Calculations on Ag2PdO2 [Immm] with HSE06 hybrid DFT yield a lattice constant a of 3.021 Å, a lattice constant b of 4.508 Å and a lattice constant c of 10.261 Å. As measured, it has a = 3.008, b = 4.555, c = 9.898 Å (diffraction, on the paper's own axes).